First-principles data

Compound, Symmetry, System, Method, Result, measured
MgHgS₂, R3m, -, DFT-LDA, lattice constant a 4.062 Å; lattice constant c 19.58 Å, -
Fe₂PtNi₉, P-3m1, -, GGA-PBE, lattice constant a 5.073 Å; lattice constant c 6.195 Å; theoretical density 10.04 g/cc; mean nearest-neighbor separation 2.494 Å; average distance from Fe to its 12 nearest neighbors 2.524 Å, -
iron thiogallate, P-3m1, -, rev-vdW-DF2, lattice constant a 3.624 Å; lattice constant c 12.22 Å; theoretical density 3.865 g/cc; mean nearest-neighbor separation 2.287 Å; mean interlayer distance 12.22 Å, "a = 3.654, c = 12.056 Å (diffraction)"
MnCo₂, P-3m1, "Cr replacing Mn (Cr_Mn), 1 in 9", DFT-LDA, lattice constant a 2.396 Å; lattice constant c 5.886 Å; average nearest-neighbor distance at the 12-coordinate dopant site 2.397 Å; ΔV_atom/V_atom 0.309 %, -
Mo3S4Se2, -, "As substituting for S (site 4 of 4) in a sheet, 1 in 12", DFT-LDA, lattice constant a 3.163 Å; b 16.42 Å; geometric thickness (center to center of the outermost atoms) 3.482 Å; average nearest-neighbor distance at the 3-coordinate dopant site 2.556 Å; ΔA_atom/A_atom 0.088 %, -
alpha-tungsten(VI) oxide, P4/ncc, -, r²SCAN, lattice constant a 5.244 Å, "a = 5.288, c = 7.863 Å (diffraction)"
HfSn₃O₈, P2/m, -, GGA-PBE, lattice constant a 4.838 Å; b 3.231 Å; lattice constant c 9.671 Å; cell angle beta (conventional cell) 90.22 deg, -
In₆As₅Sb, P3m1, -, GGA-PBEsol, lattice constant a 4.345 Å; lattice constant c 21.48 Å, -